Simulation summary

We ran r2SCAN+D3(BJ) on LiGe3P3 (space group Pmc21) and found that its theoretical Eg (direct) is 1.341 eV.

When tetragonal CSi5 (space group I-4m2, tetragonal) (+2% [001] uniaxial strain) is calculated with DFT-PBEsol, the density of states N(E) averaged over approximately EF ± 0.2 eV is 0.081 states/eV per atom.

When cubic O3PbZr is calculated with DFT-PBE, the volume is 14.6 Å³/atom. Experiment gives O3PbZr (Pbam) a volume of 14.27 Å³/atom (100 K, diffraction).

When rhombohedral LiNaNb2O6 (space group R32, rhombohedral) is calculated with SevenNet-0 (machine-learned potential), the formation energy from the elements is -2.44 eV/atom.

When monoclinic InN6Sc5 (space group C2/m, monoclinic) (ε_biax = +2% in the (001) plane) is calculated with DFT-PBEsol, the longest Sc–neighbour distance in the first coordination sphere is 2.312 Å and the (001) out-of-plane strain is -1.210 %.

When tetragonal HfO4Sn (space group P-4m2, tetragonal) (constrained to the HfTiO4 lattice) is calculated with DFT-PBE, the nearest-neighbor distance averaged over all atoms is 2.019 Å and the average of the 4 shortest interatomic distances from the Sn site is 2.024 Å.

We ran DFT-r2SCAN on tetragonal BaO6PbTi2 (space group P4/mmm, tetragonal) and found that its volume is 12.5 Å³/atom.

We ran SevenNet-l3i5 (machine-learned potential) on Au2S3I (space group R-3m) and found that its K0 is 37 GPa.

We ran PBE+D3(BJ) on NbWS3Te (space group Pm) (+1% biaxial strain in the (001) plane) and found that its energy relative to the unstrained structure is 2.105 meV/atom and its ⟨σ∥⟩ (tension positive) is 2.054 GPa.

When trigonal HfSSe (space group P3m1, trigonal) is calculated with PBE+D3(BJ), the a is 3.660 Å, the lattice parameter c is 5.912 Å, the density is 7.009 g/cm³, the nearest-neighbor distance averaged over all atoms is 2.583 Å, the shortest Hf–X distance (X in the first shell) is 2.540 Å and the longest Hf–neighbour distance in the first coordination sphere is 2.671 Å.

We ran DFT-PBEsol on trigonal CdHgSSe (space group P3m1, trigonal) (ε_biax = -1% in the (0001) plane) and found that its (0001) out-of-plane strain is 0.907 %.

We ran DFT-PBE on hexagonal C2MoSi (space group P63mc, hexagonal) and found that its density of states N(E) averaged over approximately EF ± 0.2 eV is 0.445 states/eV per atom.

When CaMn3Si4O12 (space group Im-3) is calculated with DFT-r2SCAN, the theoretical k-mesh bandgap (can be wider than the actual bandgap, values under 0.1 eV given as 0) is 3.15 eV.

When trigonal ScSe2TaTe2 (space group P3m1, trigonal) (constrained to the ScTaS2Te2 lattice) is calculated with PBE+D3(BJ), the density of states N(E) averaged over approximately EF ± 0.2 eV is 0.653 states/eV per atom.

We ran DFT-PBE on orthorhombic Cu2GaInO4 (space group Pnnm, orthorhombic) (ε_biax = -1% in the (100) plane) and found that its energy relative to the unstrained structure is 2.476 meV/atom and its ⟨σ∥⟩ (tension positive) is -2.965 GPa.

We ran PET-OMat-S (machine-learned potential) on PdNi3 (space group Cmmm) and found that its volume is 12.0 Å³/atom.